Calculated properties

Calculations on orthorhombic NbMo (No. 74) with PET-MAD-S 1.6 (machine-learned potential) yield an E$_{form}$ of -0.08 eV/atom.
With revTPSS, we obtain for monoclinic Na$_3$BN$_2$ (No. 14) (under biaxial strain of +0.8% in the (100) plane) an effective mass of electrons of 0.44 mₑ.
Calculations on trigonal Cd$_6$S$_5$Se (No. 164) with MACE-MPA-0 (machine-learned potential) (remark: without LO-TO splitting) yield a top zone-centre optical mode of 250 cm-1.
With WC, we obtain for hexagonal ordered CuS$_{0.5}$Se$_{0.5}$ (No. 187) (at 6 gigapascals) a volume of 17.3 Å^3/atom.
Calculations on AuNiO2 (P63/mmc) (+3% uniaxial strain along [1-100], other dimensions held) with LDA yield a density of states within about 0.2 eV of the Fermi energy of 0.606 states/eV per atom, a spin polarization near the Fermi level of 40.29 % and a largest single-site spin moment (m$_{max}$) of 0.428 μB.
With PBEsol, we obtain for orthorhombic YGaS$_2$H$_2$ (No. 25) a density of states within about 0.2 eV of the Fermi energy of 0.360 states/eV per atom.
With PBE, we obtain for tetragonal MgIn$_3$ (No. 123) (initial space group Cmmm) a computed E$_g$ of 0.00 eV.
With PET-OMat-S (machine-learned potential), we obtain for AlIn3O6 (R3) a volume of 12.0 Å^3/atom.
With revTPSS, we obtain for cubic TiWMoAl (No. 216) a density of states within about 0.2 eV of the Fermi energy of 1.018 states/eV per atom and an average v$_F$ of 2.535 10⁵ m/s.
With PBE, we obtain for SnCSi2O8 (C2) (at 6 GPa) a unit cell dimension a of 6.186 angstrom, a length of lattice vector b of 6.233 angstrom, a lattice parameter c of 6.989 angstrom, a ρ of 3.881 g cm⁻³, an average nearest-neighbor distance of 1.561 angstrom and a minimum distance from Si to its nearest neighbors of 1.629 angstrom.
With r2SCAN+rVV10, we obtain for rhombohedral AlB$_2$N$_3$ (No. 155) (at 2 gigapascals) a volume of 9.4 Å^3/atom.
Calculations on trigonal GeSi$_3$C$_3$Sn (No. 156) (at 9 gigapascals) with r2SCAN yield a unit cell dimension a of 3.305 angstrom, a lattice parameter c of 11.24 angstrom, a ρ of 4.864 g cm⁻³, an average nearest-neighbor distance of 1.957 angstrom, a minimum distance from C to its nearest neighbors of 1.829 angstrom and a largest C–ligand distance in the first coordination shell of 2.189 angstrom.
With AM05, we obtain for SiGe (Pmma) (remark: without LO-TO splitting) a top zone-centre optical mode of 478 cm-1. When Si0.5Ge0.5 (diamond-type random alloy, Fd-3m) is measured, the highest zone-centre phonon is 490 cm⁻¹ (film, 300 K, Raman scattering).
With optB88-vdW, we obtain for monoclinic VNbO$_4$ (No. 14) a net magnetization of 0.33 Bohr magnetons per atom.
With LDA, we obtain for Ni (Fm-3m) a density of states within about 0.2 eV of the Fermi energy of 1.791 states/eV per atom, an average v$_F$ of 2.696 10⁵ m/s, a spin polarization near the Fermi level of -79.49 % and a largest single-site spin moment (m$_{max}$) of 0.616 μB. When it is measured, the ordered moment is 0.6 μB (fcc, for Ni, 0 K, neutron diffraction).
Calculations on tetragonal CuInO$_2$ (copper indium oxide) (No. 99) with PBE yield a volume of 13.2 Å^3/atom. When CuInO2 (R-3m) is measured, the volume is 13.60 Å³/atom (diffraction).
With r2SCAN, we obtain for hexagonal LaPb$_2$ (No. 191) (remark: without LO-TO splitting) a top zone-centre optical mode of 86 cm-1.
Calculations on a sheet of Mo$_3$S$_5$Te (in-plane strain: +0.5%, biaxial) with PBEsol (remark: doubtful) yield an effective mass of electrons of 0.72 mₑ.
Calculations on InW3 (Fm-3m) with LDA yield a computed E$_g$ of 0.00 eV.
Calculations on bcc iron (No. 229) with r2SCAN+rVV10 yield a net magnetization of 2.60 Bohr magnetons per atom. When it is measured, the saturation moment per atom is 2.217 μB.
Calculations on MgCdZn2S4 (Pm) with PBEsol+D3(BJ) yield an effective mass of electrons of 0.17 mₑ.
Calculations on hexagonal CrNiAs (No. 189) with r2SCAN yield a density of states within about 0.2 eV of the Fermi energy of 0.255 states/eV per atom, a spin polarization near the Fermi level of 4.68 % and a largest single-site spin moment (m$_{max}$) of 3.333 μB. Experimentally, it has an ordered moment of 1.25 μB (powder, for Cr, neutron diffraction).
Calculations on tetragonal lead titanate (No. 99) (under biaxial strain of -2.4% in the (110) plane) with r2SCAN yield a volume of 12.8 Å^3/atom. When unstrained PbTiO3 (P4mm) is measured, the volume is 12.63 Å³/atom (diffraction).
Calculations on rhombohedral ordered Ge$_{0.75}$Si$_{0.25}$ (No. 160) (under biaxial strain of -3% in the (10$\bar{1}$0) plane) with GFN1-xTB (tight binding) yield a volume of 22.9 Å^3/atom.
With PET-OMAD-S (machine-learned potential), we obtain for rhombohedral IrCu$_2$Al (No. 160) a volume of 12.6 Å^3/atom.
With PBE, we obtain for a sheet of GaNbTe$_2$Se$_2$ an average nearest-neighbor distance of 2.624 angstrom, a vertical distance between the top and bottom atoms of 3.321 angstrom, a unit cell dimension a of 3.603 angstrom and a mean first-shell distance at the Te site of 2.844 angstrom.
Calculations on monoclinic Pd$_3$NiGe$_4$ (No. 6) (at 10 gigapascals) with PET-OMat-S (machine-learned potential) yield a volume of 14.9 Å^3/atom.
With PBE, we obtain for a sheet of ZrNBr a lowest optical phonon frequency at Γ (imaginary shown as negative) of 42.91 cm-1.
Calculations on rhombohedral TiTa$_6$ (No. 148) with PBEsol yield a computed E$_g$ of 0.00 eV.
With r2SCAN, we obtain for monoclinic Ta$_2$Se$_5$ (No. 12) a volume of 34.4 Å^3/atom.
Calculations on trigonal ZnSiSb$_2$ (No. 156) (under uniaxial strain of +3.6% in the [0001] direction) with LDA yield a density of states within about 0.2 eV of the Fermi energy of 0.292 states/eV per atom, an energy difference ΔE with respect to the unstrained lattice of 10.28 meV/atom and an axial stress under uniaxial loading (tensile positive) of 3.300 GPa.
With r2SCAN, we obtain for orthorhombic Pb$_3$ZrTi$_2$O$_9$ (No. 35) a computed E$_g$ of 2.47 eV.